r2SCAN predicts that Mg2Sc6BO (space group Fm-3m) has a volume of 20 Å³/atom.
PBEsol gives Nb4Ta3Mo2 (space group P-3m1) a lowest optical phonon at the zone centre (negative if imaginary) of 84.50 cm⁻¹.
rev-vdW-DF2 predicts that Y2ScZrP4 (yttrium scandium zirconium phosphide) (space group P2/m) has a density of states within about 0.2 eV of the Fermi level of 0.230 states/eV per atom.
r2SCAN predicts that Pd3Sn intermetallic (space group I4/mmm) has a density of 11.36 g/cm³, a mean distance to the nearest neighbour of 2.798 Å, a lattice constant a of 4.098 Å, a lattice constant c of 7.623 Å and a mean distance from the Pd site to its 12 nearest neighbours of 2.832 Å.
SevenNet-0 (machine-learned potential) gives KAgZn3S2O2 (space group Cm) a shear modulus (Hill average) of 16.08 GPa, a Young's modulus (Hill average) of 43.83 GPa, a highest zone-centre vibration of the computed cell of 492.0 cm⁻¹, a Poisson's ratio (Hill average) of 0.363, a longitudinal speed of sound in a polycrystal of 4.017 km/s and a transverse speed of sound in a polycrystal of 1.865 km/s.
PBEsol gives MgZnSb2O7 (space group C2) an electron effective mass of 0.30 m_e.
LDA gives SrAg2Se2 (strontium silver selenide) (space group I4/mmm) a median energy of the optical transitions of 3.313 eV.
PET-OMAD-S+D3(BJ) (machine-learned potential) gives lanthanum niobate (space group I41/amd) a volume of 16 Å³/atom. Experiment gives LaNbO4 (C2/c) a volume of 13.95 Å³/atom (diffraction).
N12 predicts that ZnRh2Ga intermetallic (space group Fm-3m) has a density of states within about 0.2 eV of the Fermi level of 0.289 states/eV per atom and a mean Fermi velocity of 7.328 10⁵ m/s.
r²SCAN-L gives VNbC2 (vanadium niobium carbide) (space group R-3m) a volume of 10 Å³/atom.
PET-MAD-S 1.6 (machine-learned potential) gives Ta3SnPb2Se6 (space group P-62m) a bulk modulus of 56 GPa.
LDA predicts that zirconium disulfide (space group R-3m) ((0001) biaxial strain, ε = +1%) has a calculated smallest direct gap of 1.332 eV.